dhcp La: calculated and measured properties

### Poisson's ratio
| source | value | notes |
|---|---|---|
| measured | 0.28 | α, 298 K |
| DFT-PBE | 0.241 | calculated |
| BLYP | 0.271 | calculated |
| SCAN | 0.285 | calculated |
| DFT (LDA) | 0.224 | calculated |
| revTPSS | 0.228 | calculated |
| AM05 | 0.21 | calculated |
| DFT-HSE06 | 0.257 | calculated |
| vdW-DF3-opt2 | 0.233 | calculated |
| RPBE | 0.243 | calculated |
| DFT-r2SCAN | 0.272 | calculated |
| rVV10 | 0.261 | calculated |
| r2SCAN+D4 | 0.268 | calculated |
| DFT-PBEsol | 0.221 | calculated |
| PBE0 | 0.254 | calculated |

### Debye temperature
| source | value | notes |
|---|---|---|
| measured | 142 K | dhcp |
| DFT-r2SCAN | 147.8 K | calculated |
| DFT-PBEsol | 169.4 K | calculated |

### Volume
| source | value | notes |
|---|---|---|
| measured | 37.42 Å³/atom | diffraction |
| DFT-PBEsol | 33.94 Å³/atom | calculated |
| DFT-PBE | 37.11 Å³/atom | calculated |
| DFT-HSE06 | 38.65 Å³/atom | calculated |
| PBE0 | 39.07 Å³/atom | calculated |
| r2SCAN+D4 | 36.69 Å³/atom | calculated |
| DFT-r2SCAN | 37.27 Å³/atom | calculated |
| AM05 | 34.55 Å³/atom | calculated |
| revTPSS | 35.37 Å³/atom | calculated |
| DFT (LDA) | 32.2 Å³/atom | calculated |
| HSE06+D3 | 33.78 Å³/atom | calculated |
| rVV10 | 37.85 Å³/atom | calculated |
| SCAN | 37.14 Å³/atom | calculated |
| r2SCAN+rVV10 | 36.02 Å³/atom | calculated |
| MS2 | 35.69 Å³/atom | calculated |

### Young's modulus
| source | value | notes |
|---|---|---|
| measured | 39 GPa | 298 K |
| measured | 37.7 GPa | - |
| r2SCAN+D3 | 34 GPa | calculated |
| DFT-r2SCAN | 31 GPa | calculated |
| vdW-DF3-opt2 | 44 GPa | calculated |
| DFT-HSE06 | 36.4 GPa | calculated |
| rev-vdW-DF2 | 43.3 GPa | calculated |
| rVV10 | 40.2 GPa | calculated |
| DFT-PBE | 38.8 GPa | calculated |
| HSE06+D3 | 42.1 GPa | calculated |
| BLYP | 34.5 GPa | calculated |
| DFT (LDA) | 49.9 GPa | calculated |
| PBE+D3 | 44.7 GPa | calculated |
| PBE0 | 37.5 GPa | calculated |
| optB86b-vdW | 43.8 GPa | calculated |
| DFT-PBEsol | 45.79 GPa | calculated |

### Density
| source | value | notes |
|---|---|---|
| measured | 6146 kg/m³, or 6.146 g/cm³ | 293 K |
| measured | 6.145 g/cm³ | at STP |
| DFT-PBEsol | 6.739 g/cm³ | calculated |
| DFT-PBE | 6.169 g/cm³ | calculated |
| DFT-r2SCAN | 6.19 g/cm³ | calculated |
| r2SCAN+rVV10 | 6.4 g/cm³ | calculated |

### Longitudinal speed of sound
| source | value | notes |
|---|---|---|
| measured | 2.8 km/s | - |
| DFT-PBEsol | 2.78 km/s | calculated |
| DFT-r2SCAN | 2.589 km/s | calculated |